DFT results

Compound; Symmetry; System; Functional; Remark; Result; measured
strontium iodide; Fm3̄m; -; r²SCAN; -; ΔHf -1.9 eV/atom; SrI2 (Pbca): formation enthalpy -562 kJ/mol (quoted from a thermochemical compilation)
Sr2ZnO2(SeO4); Pnma; -; r²SCAN; -; volume per atom 17 Å³/atom; -
Ba₂S₅Y₂; I4/mmm; -; r²SCAN; -; ΔHf -2.1 eV/atom; -
CuLiMg₆O₈; Fm3̄m; -; HSE; -; calculated density 3.93 g/cc; -
Au₄NiS₃; Pm; -; r²SCAN+rVV10; -; "maximum on-site magnetic moment 1.23 Bohr magnetons; saturation magnetisation μ_0M_s 0.00 T; magnitude of the spin polarization at the Fermi level 0.00 %; energy of the lowest non-ferromagnetic order relative to the ferromagnetic state -87 meV per magnetic atom"; -
vanadium(V) oxide; P2₁/m; no spin; r²SCAN+rVV10; -; bulk modulus K 53 GPa; V2O5 (Pmmn): bulk modulus 50 GPa
Se₄Sr₂Zr; P2₁/m; -; r²SCAN; -; "calculated density 4.83 g/cc; decomposition energy (negative if stable) 81 meV per atom; cohesive energy per atom 4.72 eV/atom"; -
CsV3Se3; P21/m; -; r²SCAN+D4; the magnetic order is undecided; net magnetic moment μ 0.3 μB per atom; -
C₂CuNi₂; P3̄m1; -; r²SCAN; the magnetic order is undecided; net magnetic moment μ 0.2 μB per atom; -
AgBSe₃Zn; Pna2₁; -; r²SCAN+rVV10; -; volume per atom 20 Å³/atom; -
GeLi₂Mn₂O₅(100); P2₁; -; r²SCAN; -; ionization potential (IP) 3.6 eV; -
MoNb₇S₄Te₁₂Ti₂; P6̄m2; -; r²SCAN; -; volume per atom 25 Å³/atom; -
TaOs2; I41/amd; -; r²SCAN; -; volume per atom 15 Å³/atom; -
B₅C₂; Aea2; -; r²SCAN; -; volume per atom 7 Å³/atom; -
Zn2GeO3; P-1; -; r²SCAN; -; ΔHf -1.5 eV/atom; -
TiNiGe; R3m; -; r²SCAN; -; "lowest Drude plasma frequency in any crystal direction 0.21 eV; highest Drude plasma frequency along any direction 0.88 eV; Fermi velocity (RMS average) 1.83 10⁵ m/s; resistivity × mean free path (ρλ) 211.1 10⁻¹⁶ Ω m²; ρλ along the best axis 153.2 10⁻¹⁶ Ω m²; highest ρλ among the transport axes 865.9 10⁻¹⁶ Ω m²"; -
C₃Cr₂Ta₂; R3̄m; -; r²SCAN; -; volume per atom 11 Å³/atom; -
NiS₅Y₂; P2₁/m; -; r²SCAN+rVV10; -; computed band gap 0.1 eV; -
Fe₈Mn₂O₂₅P₅; C2/c; -; r²SCAN+U; -; "E(lowest non-altermagnetic order) − E(lowest altermagnetic order) 1.0 meV per magnetic atom; average AM spin splitting 0.124 eV; max. AM spin splitting 0.45 eV"; -
ZrV6O8; I-42m; -; r²SCAN+U; -; "maximum on-site magnetic moment 2.20 Bohr magnetons; saturation magnetisation μ_0M_s 0.00 T; energy of the lowest non-ferromagnetic order relative to the ferromagnetic state -246 meV per magnetic atom"; -
Ga₂MnSi₃; Cmmm; -; r²SCAN; -; volume per atom 18 Å³/atom; -
Br₄LiTl(110); I4̄; -; r²SCAN+rVV10; -; surface energy σ 0.2 J/m²; -
Mo₃N₄; Pnnm; -; r²SCAN; -; "calculated density 7.52 g/cc; cohesive energy per atom 5.70 eV/atom; DOS at the Fermi level 0.03 per eV per atom"; -
RuAu3P3; Pm; -; r²SCAN+rVV10; the magnetic order is undecided; net magnetic moment μ 0.0 μB per atom; -